| crystal | symmetry | system | method | remark | result | lab value |
|---|---|---|---|---|---|---|
| Pd3Fe(100) surface | Pmmn, orthorhombic | 8.9 Å slab | GGA-PBE | - | specific surface energy 1.44 J/m² | - |
| monoclinic cupric fluoride(001) surface | - | 11.7 Å slab | GGA-PBE | - | mean NN distance 1.899 angstrom; distance between the top and bottom atomic planes of the slab 11.41 angstrom; minimum nearest-neighbour distance 1.887 angstrom | - |
| SnSiGe2 | R3m | (11-20) surface, 6.3 Å film, hydrogen-capped | LAK | - | ionization potential 4.93 eV | - |
| SnO (stannous oxide) | Pmn2_1, orthorhombic | 2D slab, layer count 3 | r²SCAN+rVV10 | - | average electron effective mass 0.37 m_0 | - |
| Sc6InN7 | C2/m, monoclinic | neutral missing nitrogen atom (site 2 of 4), pure-element reservoirs, 28-atom supercell | r²SCAN | doubtful: it includes the strain energy of another functional's geometry | formation energy E_f 2.81 eV | - |
| Sb2S3 (antimony sulfide) | - | 2D slab | HSEsol | - | EA 4.65 eV | - |
| WVO4(010) surface | Cmmm, orthorhombic | 3.4 Å slab | GGA-PBE | - | specific surface energy 0.79 J/m² | - |
| epsilon-Ag3Sn | Pmmn | (001) surface, 10.5 Å film | GGA-PBE | - | electron work function 4.35 eV | - |
| ThCr2Si2-type LaPd2As2(100) surface | - | 8.7 Å slab | optB86b-vdW | doubtful: it includes the strain energy of another functional's geometry | specific surface energy 1.29 J/m² | - |
| Cd6SSe5 | P3m1, trigonal | neutral missing cadmium atom (site 6 of 6), periodic cell with 36 atoms | GGA-PBEsol | doubtful | total magnetic moment per cell 0.247 μ_B; maximum local spin moment 0.024 μ_B | - |
| PdNiSi2 | P4mm, tetragonal | - | GGA-PBEsol | without LO-TO splitting | highest Γ-point phonon frequency 391 cm⁻¹ | - |
| KEuAu2Al2 | Cm | - | r²SCAN+D3(BJ) | doubtful | electronic DOS in a window of about ±0.4 eV centered on the Fermi energy 0.756 states/eV per atom; spin polarisation in the vicinity of the Fermi level 53.26 % | - |
| Ra (radium) | Im-3m, cubic | (110) surface plane, 17.9 Å slab | GGA-PBEsol | - | specific surface energy 0.31 J/m² | - |
| rock-salt CaS | Fm-3m | (110) surface, 10.0 Å film | HSE03 | - | calculated band gap 2.77 eV | bulk CaS (Fm-3m): band gap 4.5 eV |
| ZrSn2PtSe8 | P2/m | - | LAK | doubtful: it includes the strain energy of another functional's geometry | formation energy per atom -0.60 eV per atom | - |
| BaPbN2C2S2Cl2 | Pm, monoclinic | - | rev-vdW-DF2 | - | mean Ba–neighbor distance (11 nearest neighbors) 3.236 angstrom; mean Pb–neighbor distance (11 nearest neighbors) 3.154 angstrom | - |
| AlGaPAs | Pmc21 | - | MACE-MPA-0 (machine-learned potential) | - | formation energy per atom -0.47 eV per atom | - |
| Y3GaO6 | R3, rhombohedral | - | SevenNet-l3i5 (machine-learned potential) | - | volume 13.5 Å^3/atom | - |
| Ga6Se3Te2S | - | 2D slab | MACE-MPA-0+D3(BJ) (machine-learned potential) | - | highest Γ-point phonon frequency of the simulation cell 288.9 cm⁻¹ | - |
| LuScSi2O7 | C2, monoclinic | chlorine-on-oxygen substitution (site 3 of 4), 1-in-21 replacement | GGA-PBE | - | total magnetic moment per cell 1 μ_B; maximum local spin moment 0.299 μ_B | - |
| BIBO (BiBO) | - | tin-on-boron substitution (3-fold site), 1-in-12 replacement | r²SCAN+rVV10 | doubtful: it includes the strain energy of another functional's geometry | energy of substitution 4.81 eV | - |
| Sb3As | R-3m, rhombohedral | - | WC | - | calculated band gap 0.00 eV | - |
| zinc-blende indium(III) antimonide(110) surface | - | 9.4 Å slab | revPBE | doubtful: it includes the strain energy of another functional's geometry | specific surface energy 0.28 J/m² | - |
| Sn4SiGe3 | Pm | neutral Sn vacancy (site 1 of 4), 32-atom cell, from the pure elements | PET-OMAD-S (machine-learned potential) | - | formation energy E_f 2.14 eV | - |
| β-GaS | P63/mmc | neutral Ga vacancy, 32-atom cell, Ga-rich | PET-OMat-S (machine-learned potential) | doubtful: it includes the strain energy of another functional's geometry | formation energy E_f 3.05 eV | - |
| Hf2ZrS3Se3 | - | neutral sulfur antisite on the selenium site (next to 1 Hf and 2 Zr) in a sheet, pure-element reservoirs, 27-atom supercell | GGA-PBEsol | - | formation energy E_f -0.39 eV | - |
| ordered Ge0.25Si0.75O2 | Cmmm, orthorhombic | gallium-on-silicon substitution (site 2 of 2), 1-in-6 replacement | GGA-PBEsol | - | energy of substitution 4.43 eV | - |
| ScAlO3 (scandium aluminate) | R-3c, rhombohedral | - | AM05 | - | formation energy per atom -3.34 eV per atom | - |
| Mn | Fm-3m | - | DFT-LDA | - | volume 10.1 Å^3/atom | Mn (I-43m): volume 12.20 Å³/atom (diffraction) |
| Li4NiPdAs4 | C2/m, monoclinic | - | PW91 | doubtful: it includes the strain energy of another functional's geometry | formation energy per atom -0.49 eV per atom | - |
| In4Ga2Se3S3 | Cm, monoclinic | - | PBE+D3(BJ) | - | directionally averaged hole effective mass (harmonic mean) 0.368 m_0 | - |
| Mo3ReS7Te | P3m1 | neutral Re-on-Mo antisite (site 1 of 3), 36-atom cell | r²SCAN+rVV10 | - | mean outward relaxation of the nearest neighbours around the defect -0.023 angstrom; largest displacement of a host atom 0.023 angstrom | - |